We ran PBEsol on Ru₃Ir₃Co (R3m, No. 160) and found that its atomic volume is 13.3 Å³/atom.
We ran r2SCAN on RbK2OCl (P4/mbm) and found that its atomic volume is 27.9 Å³/atom.
We ran HSE06 on Li₂ZnCdAs₂ (P4̄m2, No. 115) and found that its atomic volume is 19.0 Å³/atom.
When Ba2In2O5 (C2/m) is calculated with HSE06, the atomic volume is 17.2 Å³/atom. As measured, Ba2In2O5 (Ima2) has a volume of 16.97 Å³/atom (diffraction).
When Fe4Pt3Ni (P4/mmm) is calculated with PET-OMat-S (machine-learned potential), the atomic volume is 12.8 Å³/atom.
We ran BEEF-vdW on NbCrC2 (P4/mmm) and found that its atomic volume is 10.3 Å³/atom.
We ran PBEsol on Ta₄RhCo (P4/mcc, No. 124) and found that its atomic volume is 15.9 Å³/atom.
When CaAg₂Sn (Pmmn, No. 59) is calculated with PBEsol, the atomic volume is 21.2 Å³/atom.
We ran PET-OMat-S (machine-learned potential) on WMo₂Co₂ (I4mm, No. 107) and found that its atomic volume is 13.8 Å³/atom.
When SrZnGa (Imm2) is calculated with r2SCAN, the atomic volume is 23.5 Å³/atom.
We ran PBEsol on Mn₂Pt₆Ni (Fmmm, No. 69) (remark: not the ground state) and found that its atomic volume is 14.0 Å³/atom.
We ran r2SCAN on SrCa3Sc2Ag8Ge6 (Fmm2) and found that its atomic volume is 21.4 Å³/atom.